DFT results

crystal  symmetry  system  method  remark  result  experimental value
BiSbSe3  Cc  +1% biaxial strain in the (100) plane  DFT-PBE  -  unit-cell edge length a 10.79 angstrom; cell length b 8.043 angstrom; c 7.388 angstrom; crystal density 6.116 g/cm³; mean distance to the closest neighbouring atom 2.714 angstrom; minimum first-shell distance around Sb 2.671 angstrom  -
Si3GeN4SeO  P1, triclinic  +1.5% isotropic strain within the (100) plane  DFT-PBE  doubtful  direction-averaged hole mass mh (harmonic mean) 3.411 m_0  -
W3MoS8  Imm2  +1% uniaxial strain along [100]  PBE+D3(BJ)  -  computed band gap 0.84 eV  Mo0.25W0.75S2 (alloy, P63/mmc): optical gap = 1.9 eV (1 layer, reflectance contrast at room temperature)
In2AuSb3  P-3m1, trigonal  in the In2GaSb3 lattice  DFT-r2SCAN  -  mean distance to the closest neighbouring atom 2.906 angstrom; average distance from the Au site to its 6 nearest neighbors 2.818 angstrom  -
BiSbSeTe2  -  2D sheet  DFT (LDA)  -  valence band maximum below the vacuum level 5.34 eV  -
Li3Ti4Cr2O13  C2/m  -  DFT-r2SCAN  -  magnetic moment 0.23 μB/atom  -
GeSiN2O  Cm, monoclinic  [001] axis strained uniaxially by +1.2%  HSE06@PBE  -  computed band gap 5.07 eV  -
NbMoS4  P-6m2, hexagonal  -  PBE+D3(BJ)  -  crystal density 4.900 g/cm³; mean distance to the closest neighbouring atom 2.432 angstrom; unit-cell edge length a 3.223 angstrom; c 11.94 angstrom; average distance from the Nb site to its 6 nearest neighbors 2.449 angstrom  -